DFT results

1. magnesium zinc oxide Mg2ZnO3 in No. 164: HSE06 calculated band gap 4.95 eV
2. Tl2SbBi in No. 216: PET-OMat-S (machine-learned potential) volume 41.1 Å³/atom
3. magnesium scandium manganese sulfide Mg2Sc3MnS8 in No. 166, at 2 GPa: PET-OMat-S (machine-learned potential) volume 20.7 Å³/atom
4. intermetallic Ni3Pd in No. 44: LDA net magnetic moment 0.55 μB/atom; vs experiment: Ni0.75Pd0.25 (alloy, Fm-3m): saturation moment per atom 0.59 μB